DFT results

ThCr2Si2-type KNi2Se2 (space group I4/mmm) | DFT-r2SCAN | volume: 20.2 Å³/atom; vs experimental value: volume = 20.49 Å³/atom (diffraction)
diamond (C), (311) surface plane | DFT-r2SCAN | ionization energy: 6.20 eV; vs experimental value: C (diamond, Fd-3m): ionisation energy = 6.02 eV (298 K, photoelectric threshold)
CaCd2O3 (space group Immm) | DFT-r2SCAN | density: 6.55 g/cm³ | energy above competing phases: -1 meV/atom | cohesive energy: 4.04 eV/atom
Ho2O2Se (space group P-3m1) | DFT-HSE06 | volume: 16.9 Å³/atom; vs experimental value: volume = 16.98 Å³/atom (diffraction)
TaIBr4 (space group Pmmn, no. 59) | HSEsol | calculated band gap: 2.95 eV
Sc2Ir3Al (space group Cmmm), (151) surface | DFT-r2SCAN | work function: 4.02 eV
B20 CoSi (space group P213) | r²SCAN+rVV10 | bulk modulus: 251 GPa; vs experimental value: bulk modulus = 207 GPa
Gd2Mo4O15 (space group P-1, no. 2) | r²SCAN with the gap of HSE06, with independent particles | film's extinction coefficient k at 248 nm: 0.32 | film's refractive index n at 248 nm: 2.71
LaBi3Te6 (space group R3m) | derived from perturbation theory for the dielectric response (r²SCAN) | largest principal refractive index: 4.53 | mean Born charge of Bi: 5.38 e
Y4TlS2 (space group Cmcm) | DFT-r2SCAN | volume: 25.1 Å³/atom
Li4CoTeO6 (space group C2, no. 5) | r²SCAN+U, Reuss's bound at 300 K | Reuss bulk modulus at 300 K by r2SCAN+U: 85.6 GPa
K2Mg3SiP4 (space group Ibam, no. 72) | DFT-r2SCAN | volume: 24.3 Å³/atom
Ge3As2P (space group C2/m, no. 12) | r²SCAN+rVV10 | net magnetic moment: 0.00 μB/atom
Hf3Ga3C (space group Fd-3m, no. 227), (111) surface plane | DFT-r2SCAN | surface energy: 1.46 J/m2
orthorhombic Cu2CdGeS4 | DFT-r2SCAN | largest coupling of a longitudinal thickness vibration: 0.7 % | largest longitudinal piezoelectric strain coefficient: 3.4 pC/N | largest longitudinal piezoelectric stress coefficient: 0.30 C/m² | largest transverse coefficient e31,f of a clamped film: 0.30 C/m² | largest longitudinal piezoelectric voltage coefficient: 35.6 mV m/N | largest harvesting figure e31,f²/ε: 1.0 GPa
ZrSnTe4 (space group Cmc2_1, no. 36) | DFT-HSE06 | least vertical distance from the electrons' band to the next, near its edge, in HSE06, up to 5 eV: 0.00 eV
CsSn2Bi2 (space group I4/mmm, no. 139), (001) surface plane | r²SCAN+rVV10 | work function: 2.30 eV
Sr3TaAs3O (space group Pnma, no. 62) | r²SCAN+rVV10 | bulk modulus: 50 GPa
ordered Hf0.5Ti0.5N (space group R-3m, no. 166) | DFT-r2SCAN | bulk modulus: 274 GPa
ZnAlAsSe (space group R3m, no. 160) | DFT-HSE06 | calculated least direct gap: 2.42 eV
ZrTiC2 (space group R-3m) | DFT-r2SCAN | shear modulus: 175 GPa | Young's modulus: 423 GPa
Ta9VO25 (space group I-4, no. 82) | an optimally tuned hybrid with spin-orbit coupling | calculated band gap: 4.63 eV
ordered Cd0.8Zn0.2S (space group R3m, no. 160) | G₀W₀@r²SCAN | complexity factor of the holes by G0W0: 1.1 | hole mass by G0W0, in the lightest direction: 0.85 mₑ | hole mass by G0W0, in the heaviest direction: 3.85 mₑ | assured complexity factor of the holes by G0W0: 1.1 | assured density-of-states mass of the holes by G0W0: 1.23 mₑ
Ti6RhGa5 (space group Immm, no. 71) | DFT-r2SCAN (remark: the magnetic order is undecided) | net magnetic moment: 0.00 μB/atom
Ca5In2As6 (space group Pbam, no. 55) | r²SCAN+rVV10 | shear modulus: 34 GPa | Young's modulus: 85 GPa
CaRuO4 (space group P-1) | DFT-HSE06 | calculated least direct gap: 2.30 eV
Cu3Mg2SbO6 (space group R-3c, no. 167) | strained cells' levels (r²SCAN, without spin-orbit coupling) | electrons' deformation potential: 5.4 eV
LaBi3Ni4O12 (space group P1) | r²SCAN+U | density: 8.38 g/cm³ | energy above competing phases: 36 meV/atom
Rb2SiP2 (space group Ibam, no. 72), temperature: 300, mass of: Rb, mass: 23.0 | Boltzmann equation in r²SCAN+rVV10, with Rb's mass set to 23 | mean lattice thermal conductivity at 300 K by the Boltzmann equation in r2SCAN, with one element's mass changed: 3.00 W/(m K) | lattice thermal conductivity in its best direction at 300 K by the Boltzmann equation in r2SCAN, with one element's mass changed: 5.83 W/(m K) | lattice thermal conductivity in its worst direction at 300 K by the Boltzmann equation in r2SCAN, with one element's mass changed: 1.37 W/(m K) | ratio of the best direction's lattice thermal conductivity to the worst's at 300 K by the Boltzmann equation in r2SCAN, with one element's mass changed: 4.24 | mean lattice thermal conductivity with one isotope of each element at 300 K by the Boltzmann equation in r2SCAN, with one element's mass changed: 3.02 W/(m K) | mean width of the phonons, as a share of their frequency, at 300 K by the Boltzmann equation in r2SCAN, with one element's mass changed: 2.08 %
Rh2In5 (space group C2/m, no. 12), (11-2) surface plane | r²SCAN+rVV10 | surface energy: 1.07 J/m2
YSCl (space group Pmmn) | r²SCAN+rVV10 | density: 3.27 g/cm³ | energy above competing phases: 13 meV/atom | cohesive energy: 5.46 eV/atom
rock-salt RbI | r²SCAN+rVV10 | largest acousto-optic figure of merit for longitudinal sound: 28.80 10⁻¹⁵ s³/kg | largest Brillouin figure n⁷p²/ρv: 228.8 10⁻⁹ m² s/kg | change of the mean refractive index with pressure: 35.50 10⁻³ per GPa